DFT results

## CaAgO2 [No. 12]
MACE-MPA-0 (machine-learned potential) results
remark: doubtful
compression modulus: 87 GPa

## YScIn2N4 [No. 166], +1.6% strain along [0001], no Poisson relaxation
GGA-PBEsol results
strain energy: 3.036 meV/atom
σ_uniaxial (tensile > 0): 5.152 GPa

## Mn2OSe [No. 43]
r²SCAN results
formation energy per atom: -1.42 eV atom⁻¹

## ordered In0.5Ga0.5SeI [No. 8], -1.5% (010) biaxial strain
HSE06+D3(BJ) results
remark: without LO-TO splitting
highest phonon wavenumber at q = 0 (without LO–TO splitting): 268 1/cm

## Nb2CrRu [Fm-3m]
N12-SX results
DOS within ~0.2 eV of EF: 0.244 states/eV per atom

## NbS2 [No. 166], at 1.5 GPa
BEEF-vdW results
theoretical electronic band gap: 0.00 eV
experiment: NbS2 (phase not stated) at ambient pressure: band gap 0 eV (a metal, no gap)

## SrIr3B2 [P6/mmm]
SG4 results
formation energy per atom: -0.48 eV atom⁻¹

## L10 NiFe, [001]–[100] shear strain: +3.6%
MACE-MPA-0 (machine-learned potential) results
remark: without LO-TO splitting
highest phonon wavenumber at q = 0 (without LO–TO splitting): 256 1/cm

## SrPbSn2O6 [No. 146], under uniaxial strain of -0.8% in the [0001] direction
GGA-PBEsol results
cell volume per atom: 14.9 Å^3/atom

## MgPt3S8 [No. 166]
r2SCAN+D3(BJ) results
cell volume per atom: 18.9 Å^3/atom

## ZnTiN2 [No. 122]
HSE06+BSE results
lowest direct exciton binding energy: 0.251 eV
energy of the first bright exciton: 3.354 eV
refractive index at 589 nm including excitonic effects: 2.899

## pyrite-type GeO2
WC results
remark: without LO-TO splitting
highest phonon wavenumber at q = 0 (without LO–TO splitting): 687 1/cm
experiment: GeO2 (rutile, P42/mnm): highest zone-centre phonon 870 cm⁻¹ (single crystal, nonpolarized backscattering Raman)